γ-TaNO (uniaxial strain ε = -1.5% along [001]) was studied in DFT (PBEsol), where its calculated minimum vertical band gap equals 2.414 eV. When unstrained TaNO (C2/m) is measured, the smallest direct gap is 2.59 eV (powder, optical). Within r2SCAN meta-GGA, Ba1 Li4 Sb2 (space group R-3m, No. 166) is found to have a calculated minimum vertical band gap of 1.508 eV. Within GW (G0W0@r²SCAN), Ag1 Ge1 Rh1 S4 (space group Imma, No. 74) (in the AgRhSnS4 lattice) is found to have a calculated minimum vertical band gap of 1.331 eV. Within LDA (VWN), ordered In0.5Al0.5P (space group I-42d, No. 122) is found to have a calculated minimum vertical band gap of 1.567 eV. In experiments on In0.5Al0.5P (zincblende random alloy, F-43m), the smallest direct gap is 2.6 eV (film, low-temperature optical absorption). CuPt-ordered Ga0.5Al0.5As (space group R3m, No. 160) was studied in DFT-LDA, where its calculated minimum vertical band gap equals 0.686 eV. Within HSE06+D3(BJ), Ga7 In1 S2 Se6 (space group P3m1, No. 156) is found to have a calculated minimum vertical band gap of 1.766 eV. Within MS-PBEl, N2 Si1 Sr1 (space group Cmce, No. 64) is found to have a calculated minimum vertical band gap of 3.100 eV. When N2 Si1 Sr1 (P21/c) is measured, the band gap is 4.2 eV (powder, diffuse reflectance). CaS2 (space group I4/mcm) was studied in DD-PBE0, where its calculated minimum vertical band gap equals 3.147 eV. B-Nb2O5 (space group C2/c) was studied in HSE06 hybrid DFT, where its calculated minimum vertical band gap equals 4.232 eV. When Nb2O5 (orthorhombic, Pbam) is measured, the band gap is 3.5 eV. Na2TaBiO6 (space group R3) (+0.8% biaxial strain in the (0001) plane) was studied in DD-r²SCANH, where its calculated minimum vertical band gap equals 3.517 eV. O6 Sb1 Sc1 Zn2 (space group R3, No. 146) (uniaxial strain ε = +1.2% along [0001]) was studied in HSE06 hybrid DFT, where its calculated minimum vertical band gap equals 4.481 eV. Within HSE06 hybrid DFT, Al3 In1 N3 P1 (space group Pm, No. 6) is found to have a calculated minimum vertical band gap of 0.751 eV.